Task: estimate the DFT-r2SCAN result for the (121) surface of sodium yttrium orthosilicate in Pnma, orthorhombic.
Answer: surface energy per unit area 1.24 J m⁻²

Task: estimate the DFT-r2SCAN result for VBO4 in I-4, tetragonal.
Answer: ρ_calc 2.48 g/cc and cohesive energy 6.19 eV atom⁻¹

Task: estimate the DFT-HSE06 result for Ir2SiS3 in Pc, monoclinic.
Answer: calculated band gap E_g 0.26 eV

Task: estimate the DFT-r2SCAN result for Sc2RhAu2 in I4/mmm, tetragonal.
Answer: ρ_calc 10.99 g/cc, E_hull (compound itself excluded from the hull) 66 meV per atom, cohesive energy 4.96 eV atom⁻¹ and density of states at the Fermi energy 0.49 per eV per atom

Q: What does DFT-r2SCAN give for ZnNb4S8 in P63/mmc, hexagonal?
A: The bulk modulus B_0 is 74 GPa.

In the lab, CsSnCl3 (Pm-3m) shows a band gap of 2.83 eV (cubic perovskite, powder, 300 K, UV-visible diffuse reflectance).
Task: estimate the DFT-HSE06 result for cubic perovskite cesium tin trichloride.
Answer: calculated band gap E_g 1.14 eV

Task: estimate the r2SCAN+rVV10 result for CsGe8Nb32Te32 in P4/m.
Answer: magnetization M 0.00 μB per atom

Task: estimate the DFT-r2SCAN result for Ba2PbTiO6 in Fm-3m, cubic.
Answer: formation enthalpy -2.66 eV atom⁻¹

Q: What does r2SCANh give for InSbSe in P3m1?
A: The magnetization M is 0.00 μB per atom.

Q: What does DFT-r2SCAN give for the (51-1) surface of PtIn in C2/m, monoclinic?
A: The WF is 4.57 eV.

Task: estimate the DFT-r2SCAN result for the (11-20) surface of Sr3HfTiGeO9 in P3m1, trigonal.
Answer: surface energy per unit area 1.39 J m⁻²

Task: estimate the optB86b-vdW result for Ru11TcO47Br in P1, triclinic.
Answer: ρ_calc 3.50 g/cc and E_hull (compound itself excluded from the hull) 27 meV per atom

Q: What does DFT-r2SCAN give for MgIn2N2 in P63/mmc?
A: The ρ_calc is 6.45 g/cc, the E_hull (compound itself excluded from the hull) is 9 meV per atom and the cohesive energy is 3.57 eV atom⁻¹.

Q: What does r2SCAN+rVV10 give for AsP in Pnnm?
A: The bulk modulus B_0 is 33 GPa.

Task: estimate the DFT-r2SCAN result for Cu2InAlSe2S2 in P1, triclinic.
Answer: ρ_calc 4.78 g/cc, E_hull (compound itself excluded from the hull) 42 meV per atom and cohesive energy 3.82 eV atom⁻¹

Task: estimate the DFT-r2SCAN result for CoTeSe in P21/c.
Answer: shear modulus of elasticity 47 GPa and E-modulus 120 GPa